Ag3Sn (Pmmn): calculated and measured properties

Formation energy: expt.: -18.76 kJ/mol, or -0.04862 eV/atom (formation enthalpy, 298.15 K, solid-state EMF at 327-427 K); -18.8 kJ/mol, or -0.0486 eV per atom (formation enthalpy, extrapolated from measurements at 327 to 427 K, at 298 K, by electromotive force measurements) | calculated: PBEsol -0.052 eV/atom; PET-OMAD-S (machine-learned potential) -0.047 eV/atom; LDA -0.038 eV/atom; PBE -0.03 eV/atom
Young's modulus: expt.: 99 GPa (296 K); 75 GPa (nanoindentation); 78.9 GPa (nanoindentation) | calculated: LDA 86 GPa
Volume: expt.: 18.49 Å³/atom (diffraction) | calculated: PBEsol 18.14 Å³/atom; PW91 19.56 Å³/atom; LDA 17.51 Å³/atom; PBE 19.38 Å³/atom; PET-OMat-S (machine-learned potential) 19.46 Å³/atom; PET-OMAD-S (machine-learned potential) 18.1 Å³/atom
Density: expt.: 9.93 g/cm³ (Cu3Ti type (oP8)); 9.83 g/cm³ (aged filings) | calculated: LDA 10.46 g/cm³; PBEsol 10.12 g/cm³
Band gap: expt.: 0 eV (a metal, no gap) | calculated: LDA 0.00 eV; revPBE 0.00 eV; r2SCAN+D3(BJ) 0.00 eV; PW91 0.00 eV